First-principles data

- MgGeS2 (P63mc, No. 186): r²SCAN+rVV10 lowest q = 0 optical phonon frequency ν_opt (minus sign if imaginary) 25.57 1/cm
- Lu2AsBi (R-3m, No. 166), -1.2% biaxial strain in the (0001) plane: HISS computed E_gap 0.00 eV
- HfW2O8 (C2/m): DD-RSH-CAM computed lowest direct band-gap energy E_dir 6.738 eV
- FeGe2 (I4/mcm), at 6 GPa: PBEsol computed E_gap 0.00 eV; vs experimental value: FeGe2 (I4/mcm) at ambient pressure: band gap 0 eV (metallic, no gap)
- InAlCl6 (C2, No. 5), +1% biaxial strain in the (001) plane, other dimensions held: HSE06+D3 lowest q = 0 optical phonon frequency ν_opt (minus sign if imaginary) 83.85 1/cm
- PdAuNiSn (P3m1, No. 156): MACE-MPA-0 (machine-learned potential) volume per atom 19.0 Å^3/atom
- SrMoO4 (I41/amd, No. 141): r2SCAN (remark: without LO-TO splitting) top zone-centre optical mode 936 1/cm; vs experimental value: SrMoO4 (I41/a): highest zone-centre phonon 888 cm⁻¹ (spontaneous Raman)
- GaVO4 (P2/c, No. 13), on the lattice of GaTaO4: r2SCAN lowest q = 0 optical phonon frequency ν_opt (minus sign if imaginary) -54.94 1/cm
- ZrSSe (P21/m, No. 11), -0.75% biaxial strain in the (100) plane: optPBE-vdW computed E_gap 0.54 eV; vs experimental value: unstrained ZrSSe (alloy, P-3m1): band gap 1.32 eV (optical absorption)
- Ca3Ta2O8 (R-3m): r2SCAN volume per atom 14.5 Å^3/atom
- TaNbSi (Fmmm, No. 69): PBEsol E_form -0.62 eV/atom
- Ti2Zn (P63/mmc, No. 194): HSE06 (remark: doubtful: a missing or small moment may come from starting with too little spin, or none; without LO-TO splitting) top zone-centre optical mode 270 1/cm
- AgC2N3 (Pnma, No. 62): r2SCAN cell length a 16.07 Å, b lattice parameter 3.536 Å, unit-cell edge length c 6.207 Å, mass density 3.275 g cm⁻³, average nearest-neighbour interatomic distance 1.338 Å, shortest center-to-vertex distance in the C coordination polyhedron 1.167 Å; vs experimental value: a = 16.133, b = 3.612, c = 5.983 Å (diffraction, on the paper's own axes)
- InGeO3 (P-31m, No. 162): DD-r²SCANH computed E_gap 3.98 eV
- Mg2CdZn2S5 (I-4m2, No. 119), +1.5% biaxial strain in the (001) plane: PET-MAD-S 1.6+D3(BJ) (machine-learned potential) strain energy 1.917 meV/atom, average in-plane normal stress (+ tensile, − compressive) 0.943 GPa
- Zn2SnSiN4 (Pm, No. 6): PET-OMAD-S (machine-learned potential) lowest q = 0 optical phonon frequency ν_opt (minus sign if imaginary) 93.69 1/cm